DFT results

compound & symmetry & system & theory & remark & result & observed \\
\hline
Al2SiO5 & Pnnm & +1.8% shear strain between [100] and [001] & optPBE-vdW & doubtful: the differences between the cells may be largely numerical noise or rounding & mean electron mass 0.47 m_e & - \\
Co$_{2}$NiTi & P4/mmm, No. 123 & at 7.5 GPa & DFT-LDA & - & net moment 0.20 μB/atom & - \\
SnIn$_{2}$SrO$_{6}$ & R-3, No. 148 & - & SevenNet-0 (machine-learned potential) & - & shear modulus (Hill average) 41.74 GPa; Young's modulus (Hill average) 108.3 GPa; elastic constant C11 206.5 GPa; elastic constant C12 87.77 GPa; elastic constant C13 42.09 GPa; elastic constant C33 107.1 GPa & - \\
Cs3SO4H & P-43m & on the lattice of Cs3SO4F & MN12-SX & - & theoretical band gap 2.50 eV & - \\
CuPt4Ni3 & I4/mmm & - & r²SCAN & - & transverse speed of sound in a polycrystal 2.394 km/s; elastic Debye temperature 337.8 K & - \\
ZrGa2-type Al$_{2}$Ti & - & +1.5% (100) biaxial strain & HSE & - & volume 16.0 Å³/atom & unstrained Al2Ti (Cmmm): volume 16.09 Å³/atom (diffraction) \\
Pb3CdS2Se2 & R3m & -1.5% biaxial strain in the (11-20) plane & r²SCAN & - & volume 26.0 Å³/atom & - \\
GaInCu$_{2}$Pt$_{4}$ & P4/mmm, No. 123 & - & r²SCAN & - & theoretical band gap 0.00 eV & - \\
GaFeMn$_{2}$ & P4/mmm, No. 123 & - & RPA@PBEsol & doubtful: it includes the strain energy of another functional's geometry & energy of formation -0.06 eV/atom & - \\
Ga4Sb3PS4 & Cm & - & PET-OMat-S (machine-learned potential) & doubtful: it relaxed to a cell whose proportions differ from the given one's by over 8% & shear modulus (Hill average) 15.84 GPa; Young's modulus (Hill average) 35.81 GPa; Poisson's ratio (Hill average) 0.130; longitudinal speed of sound in a polycrystal 2.963 km/s; transverse speed of sound in a polycrystal 1.932 km/s; elastic Debye temperature 212.3 K & - \\
post-perovskite Fe$_{2}$O$_{3}$ & - & - & r2SCAN-L & - & density of states within about 0.2 eV of the Fermi level 0.752 states/eV per atom; spin polarisation near the Fermi level 2.65 %; largest spin moment on one atom 3.879 μB & Fe2O3 (R-3c): ordered moment 4.22 μB (powder, for Fe, neutron diffraction) \\
ScWNi & Imma & - & MACE-MPA-0 (machine-learned potential) & - & lowest optical phonon at the zone centre (negative if imaginary) 46.16 cm⁻¹ & - \\
Li3SbO4 & I4/mmm & - & HSE & - & theoretical smallest direct gap 3.935 eV & - \\
BaGe$_{2}$ & P6/mmm, No. 191 & - & GGA-PBEsol & - & energy of formation -0.52 eV/atom & - \\
Sn$_{2}$AgPd$_{2}$Au & P3m1, No. 156 & in the AuPd$_{2}$NiSn$_{2}$ lattice & HSE & - & density of states within about 0.2 eV of the Fermi level 0.218 states/eV per atom & - \\
CoRhMnGe & F-43m, No. 216 & +2% uniaxial strain parallel to [111] & AM05 & - & net moment 1.25 μB/atom & CoRhMnGe (LiMgPdSn-type (Y-type) cubic Heusler, F-43m): saturation moment per atom 1.225 μB (5 K, vibrating sample magnetometry up to 50 kOe) \\
AlScO$_{3}$ & R-3c, No. 167 & - & GGA-PBEsol & - & lowest optical phonon at the zone centre (negative if imaginary) -202.7 cm⁻¹; mean electronic relative permittivity 4.617; long-wavelength refractive index (mean over directions) 2.149; birefringence (extraordinary less ordinary index) -0.087 & - \\
CuSr$_{2}$LiO$_{4}$ & P4/mmm, No. 123 & - & SevenNet-l3i5 (machine-learned potential) & without LO-TO splitting & top optical phonon 570 cm-1 & - \\
Ni8As2P & C2/m & +1.6% biaxial strain in the (001) plane & SOGGA & - & density of states within about 0.4 eV of the Fermi level 0.573 states/eV per atom & - \\
PtPb$_{2}$O$_{2}$F$_{2}$ & I4/mmm, No. 139 & - & rVV10 & - & density of states within about 0.2 eV of the Fermi level 0.395 states/eV per atom & - \\
Pb$_{4}$GeS$_{2}$Se$_{3}$ & R3m, No. 160 & in the Pb$_{4}$SnS$_{2}$Se$_{3}$ lattice & GGA-PBEsol & doubtful: the gap is so narrow that the bands may be inverted & hole mass (harmonic mean over directions) 0.121 m_e & - \\
Ir$_{3}$Ba$_{2}$O$_{8}$ & C2/m, No. 12 & +2.4% (001) biaxial strain & GGA-PBEsol & - & volume 15.2 Å³/atom & - \\
In$_{3}$Ni$_{2}$Co & P-3m1, No. 164 & - & r2SCAN+rVV10 & - & energy of formation -0.05 eV/atom & - \\
Co$_{2}$HfMg & Fm-3m, No. 225 & - & RPA@r2SCAN & - & energy of formation -0.17 eV/atom & - \\
Ti$_{4}$Cu$_{2}$Co & R-3m, No. 166 & - & HSE & - & energy of formation 0.14 eV/atom & - \\
AsS$_{3}$F & Pc, No. 7 & - & r2SCAN+D3(BJ) & - & hole mass (harmonic mean over directions) 0.552 m_e & - \\
CdCu$_{2}$Sr$_{2}$O$_{2}$Se$_{2}$ & I4/mmm, No. 139 & - & MACE-MPA-0 (machine-learned potential) & - & lowest optical phonon at the zone centre (negative if imaginary) -36.16 cm⁻¹ & - \\
K$_{2}$CaSe$_{2}$ & P-3m1, No. 164 & - & MS0 & - & mean electron mass 0.30 m_e & - \\
Lu$_{6}$CN$_{2}$ & C2/m, No. 12 & - & GGA-PBEsol & - & density of states within about 0.2 eV of the Fermi level 0.563 states/eV per atom; shear modulus (Hill average) 54.62 GPa; Young's modulus (Hill average) 136.9 GPa; Poisson's ratio (Hill average) 0.253; longitudinal speed of sound in a polycrystal 3.908 km/s; transverse speed of sound in a polycrystal 2.247 km/s & - \\
LiInO$_{2}$ & P6$_{3}$/mmc, No. 194 & - & SCAN & doubtful & hole mass (harmonic mean over directions) 1.793 m_e & - \\
Ti$_{5}$SSe$_{8}$Te & P3m1, No. 156 & - & rev-vdW-DF2 & - & density of states within about 0.4 eV of the Fermi level 0.422 states/eV per atom & - \\
ZnBe$_{2}$BaB$_{2}$O$_{6}$F$_{2}$ & P-3, No. 147 & - & HSE & - & theoretical band gap 7.13 eV & - \\